Simulation summary

r2SCAN run on Y3Cu4Si2 (C2/m), (001) surface, 23.0 Å film (remark: doubtful: the cells may differ in a second way, such as a distortion that only some of them made, so their differences needn't come from the stated change) finished: workfunction = 3.04 eV
HISS+SOC run on Pb3TeO4I2 (Amm2), (010) slab, 11.4 Å film finished: ionization potential = 7.17 eV
EAM (force field) run on Pt5Pd4 (Immm) (remark: without LO-TO splitting) finished: highest phonon wavenumber at q = 0 (without LO–TO splitting) = 194 cm⁻¹
PBEsol run on VWRu (P4/nmm), (100) slab, 6.1 Å film finished: surface energy per unit area = 3.38 J/m2
r2SCAN run on YNiZn3 (P2_1/m) finished: minimum atomic pair distance r_min = 2.365 Å
HSE06 run on ordered Mg0.2Cd0.8Se (Cm), (010) slab, 8.6 Å film finished: calculated energy band gap = 2.48 eV
HSE06 run on Ba2ZnO3 (C2/c) finished: atomic volume = 17.5 Å3/atom [experiment: volume 17.36 Å³/atom (diffraction)]
HSE06 run on Pd5AgSi (P4/mmm), Au substituting for Pd (12-fold site), 1 in 20 finished: substitutional energy = -0.05 eV
HSE06 run on Ir7Rh2 (P-31m), (11-20) slab, 9.4 Å film finished: average DOS within approximately ±0.2 eV of the Fermi level = 0.823 states/eV per atom
rVV10 run on Li2SeI6 (R-3) finished: calculated energy band gap = 1.30 eV
SCAN+rVV10 run on chalcopyrite copper aluminum disulfide, Te-for-Cu substitution, 1 in 8 (remark: doubtful: it includes the strain energy of another functional's geometry) finished: substitutional energy = 3.49 eV
MACE-MPA-0 (machine-learned potential) run on Ba2CuO2ClBr (Fmm2) finished: atomic volume = 22.4 Å3/atom